Calculated properties

| crystal | space group | system | method | remark | result | lab value |
|---|---|---|---|---|---|---|
| monoclinic BaGa₂As₂ | P2₁/c, monoclinic | - | GGA-PBEsol | - | separation of the closest pair of atoms 2.514 Å | - |
| (101) tetragonal InTe surface | I4/mcm, tetragonal | 5.5 Å thick film | GGA-PBE | - | electron affinity χ 4.25 eV | - |
| monoclinic In₄Ga₂As₂PSb₃ | C2, monoclinic | - | rSCAN | doubtful: it includes the strain energy of another functional's geometry | mixing energy relative to In₄Ga₂P₃Sb₃ and In₄Ga₂As₃Sb₃ in the C2 structure -1.006 meV atom⁻¹ | - |
| trigonal SnSi₅C₄Ge₂ | P3m1, trigonal | boron substituting for carbon (site 4 of 4), 1 out of 12 | GFN1-xTB (tight binding) | - | electronic density of states near the Fermi level (within about 0.4 eV) 0.116 states/eV per atom | - |
| 6H-CdI₂ | P-3m1, trigonal | - | LDA | - | calculated band gap 1.94 eV | CdI2 (P63mc): band gap = 3.47 eV (an indirect gap, at an unstated temperature, from the absorption edge) |
| YScIn2N4 | C2/m | - | PET-OMAD-S (machine-learned potential) | - | B_0 173 GPa | - |
| tetragonal BaSrHfZrO₆ | P4/mmm, tetragonal | antimony substituting for zirconium, 1 out of 4 | GGA-PBEsol | doubtful | total magnetic moment per cell 0.112 Bohr magnetons; maximum local spin moment 0.032 Bohr magnetons | - |
| orthorhombic SnGeSi₂O₈ | Immm, orthorhombic | - | HSE06@PBE | - | calculated band gap 4.40 eV | - |
| (100) orthorhombic Hf₂CSi surface | Pmn2₁, orthorhombic | 8.0 Å thick film | GGA-PBEsol | - | surface energy γ 2.30 J/m2 | - |
| (10-10) cinnabar-type HgSe surface | P3₁21, trigonal | 13.5 Å thick film | HSE | - | ionization potential 6.15 eV | HgSe (F-43m): ionisation energy = 5.8 eV (photoelectric threshold) |
| zinc-blende GaSb | - | - | LDA | - | atomic volume 27.8 Å^3/atom | - |
| tetragonal MgRh₂O₄ | I4₁/amd, tetragonal | iridium substituting for rhodium, 1 out of 8 | r²SCAN | - | lattice constant a 6.058 Å; lattice constant c 8.570 Å; average distance from the dopant site to its 6 nearest neighbors 2.077 Å; per-atom volume change ΔV/V_0 0.573 % | - |